DFT results

[SevenNet-l3i5 (machine-learned potential)] Nb4Cr2IrRh (P4/mmm): ΔE_f = -0.28 eV atom⁻¹
[r2SCAN meta-GGA] Al2AsSb (Aem2): ΔE_f = -0.42 eV atom⁻¹
[SCAN] Pb3Mg2S4Se (R3m) (remark: doubtful: it includes the strain energy of another functional's geometry): ΔE_f = -0.96 eV atom⁻¹
[DFT-LDA] AgS2TaO7 (Cmcm) (remark: doubtful: it includes the strain energy of another functional's geometry): ΔE_f = -1.79 eV atom⁻¹
[AM05] Zr2VAu (P4/mmm) (remark: doubtful: it includes the strain energy of another functional's geometry): ΔE_f = -0.21 eV atom⁻¹
[PET-MAD-S 1.6 (machine-learned potential)] Ag2F3 (P4/mmm): ΔE_f = -1.17 eV atom⁻¹
[N12] Ag3CuBr8 (R-3m): ΔE_f = -0.08 eV atom⁻¹
[OFR2] MnPtCoAl (F-43m): ΔE_f = -0.60 eV atom⁻¹
[rMS-RPBEl] RhTi7 (Fm-3m): ΔE_f = -0.07 eV atom⁻¹
[MACE-MPA-0 (machine-learned potential)] Pb2SnHf3O9 (P4/mmm): ΔE_f = -2.67 eV atom⁻¹
[SevenNet-0 (machine-learned potential)] GaLuO3 (Cmcm): ΔE_f = -2.72 eV atom⁻¹
[HSE06 hybrid DFT] GeS2 (P41212): ΔE_f = -0.31 eV atom⁻¹; vs lab value: GeS2 (P21/c): formation enthalpy = -125 kJ/mol (at 298 K, by fluorine bomb calorimetry)
[MACE-MPA-0+D3(BJ) (machine-learned potential)] RbInAsH (P63mc): ΔE_f = -0.33 eV atom⁻¹
[HSE06 hybrid DFT] Hf9Co11 (I4/m) (remark: doubtful: it includes the strain energy of another functional's geometry): ΔE_f = -0.03 eV atom⁻¹
[DFT (PBEsol)] KZn4As3 (P4/mmm): ΔE_f = -0.22 eV atom⁻¹
[r²SCAN+D3(BJ)] C4H9NO4Se (Pc): ΔE_f = -0.62 eV atom⁻¹
[r²SCAN+rVV10] Mg3La2O6 (R3m): ΔE_f = -3.03 eV atom⁻¹
[SevenNet-0 (machine-learned potential)] BaRh3Sn2 (P6/mmm): ΔE_f = -0.60 eV atom⁻¹
[DFT (PBEsol)] Ba2SnO2Se2 (P21/m): ΔE_f = -1.86 eV atom⁻¹
[rev-vdW-DF2] Ga2PN (Amm2): ΔE_f = 0.03 eV atom⁻¹
[PET-MAD-S 1.6 (machine-learned potential)] GaAlB2P4 (P3m1): ΔE_f = -0.28 eV atom⁻¹
[DFT-LDA] Hf4RhCu (Cmmm): ΔE_f = -0.39 eV atom⁻¹
[HSE06 hybrid DFT] Hf8Co4SnSb3 (Cm) (remark: doubtful: it includes the strain energy of another functional's geometry): ΔE_f = -0.37 eV atom⁻¹
[rMS-RPBEl] CeAg3As2 (P-3m1): ΔE_f = -0.46 eV atom⁻¹